Calculations on MnCo₇ in Fm3̄m (under 9 GPa pressure) with DFT-PBEsol yield a volume of 10.0 Å³/atom.

With WC, we obtain for Co₂FeSi in Fm3̄m a calculated band gap of 0.00 eV.

Calculations on CoFeAl in I4mm with BEEF-vdW yield a formation energy of -0.29 eV/atom.

When HfS2 (P-3m1) is measured, the refractive index is 2.49. With DFT (LDA), we obtain for hafnium disulphide in P6₃/mmc a reflectance at 589 nm of 23.33 %, a refractive index at 589 nm of 2.317, an extinction coefficient at 589 nm of 1.042, a refractive index at 193 nm of 2.513 and an extinction coefficient at 193 nm of 1.897.

With TM, we obtain for rock-salt CaO in Fm-3m (-2.4% uniaxial strain along [110]) an energy relative to the unstrained cell of 5.461 meV/atom and a uniaxial stress, positive in tension of -4.880 GPa.

Calculations on infinite-layer LaNiO₂ (under 15 GPa pressure) with WC yield a density of states within about 0.2 eV of the Fermi level of 0.313 states/eV per atom, a mean Fermi velocity of 4.923 10⁵ m/s and a largest spin moment on one atom of 0.053 μB.

Calculations on Y₃AsOS₂ in C2/m with MACE-MPA-0 (machine-learned potential) yield a bulk modulus of 66 GPa.

Calculations on Cr₃Pd₇ in C2/m (antiferromagnetic order between adjacent (010) planes) with DFT (r2SCAN) yield a magnetic moment of 0.00 μB/atom.

With DFT (r2SCAN), we obtain for Ca5Cd in C2/m a mean distance from the Cd site to its 8 nearest neighbours of 3.355 Å.

With MS-PBEl, we obtain for SrCaSc4O8 in Amm2 a calculated band gap of 3.26 eV.

With MACE-MPA-0 (machine-learned potential), we obtain for cesium orthotitanate in C2/m (remark: doubtful: it relaxed to a cell whose proportions differ from the given one's by over 8%) a bulk modulus of 16 GPa.

Calculations on Ba4SnGeBi4 in Cm (-1.2% biaxial strain in the (010) plane) with DFT (r2SCAN) yield an energy relative to the unstrained cell of 2.279 meV/atom and a mean in-plane stress, positive in tension of -0.700 GPa.

Calculations on Ni₂Ga₂Se₅ in P3̄m1 with PBEsol+DMFT yield a largest lasting moment of a d shell in the paramagnet of 0.354 μB, a largest instantaneous moment of a d shell of 1.100 μB and a mass enhancement of the quasiparticles of 1.701.

Experiment gives unstrained TiO2 (anatase, I41/amd) a smallest direct gap of 3.98 eV (experiment quoted from earlier work). With DFT (r2SCAN), we obtain for anatase (titania) ((001) in-plane biaxial strain of +1%) a calculated smallest direct gap of 2.819 eV.

Calculations on AgBiSiSe₄ in I4̄ (using the AgInSiSe₄ cell parameters) with DFT (r2SCAN) yield an elastic constant C11 of 59.01 GPa, an elastic constant C12 of 42.90 GPa, an elastic constant C13 of 34.11 GPa, an elastic constant C33 of 42.80 GPa and an elastic constant C44 of -9.11 GPa.

Calculations on ZnNbVO₆ in Cm with hybrid DFT (HSE06) yield a lattice constant a of 9.539 Å, a lattice constant b of 3.652 Å, a lattice constant c of 6.555 Å, a density of 4.798 g/cm³, a mean distance to the nearest neighbour of 1.793 Å and a β of the conventional cell of 112.3 °.

With MS1, we obtain for CaCdC2O6 in R-3 a hole mass (harmonic mean over directions) of 2.100 m_e.

Calculations on ordered Cd₀.₂₅Zn₀.₇₅Te in I4̄2m with DFT-PBEsol yield a volume of 29.4 Å³/atom.

Calculations on NbW₂Ge₂Si₄ in Fmm2 (uniaxially strained by -0.75% along [010]) with HSE12+SOC yield a density of states within about 0.2 eV of the Fermi level of 0.223 states/eV per atom.

With ωB97X, we obtain for Cu₄CdHgCl₈ in Amm2 a calculated smallest direct gap of 6.824 eV.

Calculations on PdNi₃Au₃In₃ in P3m1 (-2.4% biaxial (0001) strain at constant perpendicular cell length) with r2SCAN+rVV10 yield a density of states within about 0.2 eV of the Fermi level of 0.467 states/eV per atom.

Calculations on KPH in P1 (+3% uniaxial strain along [100]) with GW (G0W0@r2SCAN) yield a calculated band gap of 3.80 eV.

With MN15-L, we obtain for Ru₂Co₃PtAl₆ in P4/mmm a density of states within about 0.4 eV of the Fermi level of 0.422 states/eV per atom, a spin polarisation near the Fermi level of 6.46 % and a largest spin moment on one atom of 0.682 μB.

Calculations on Ca₃Mg₂Au₂P₄ in P3̄m1 with PET-OMAD-S (machine-learned potential) yield a volume of 20.6 Å³/atom.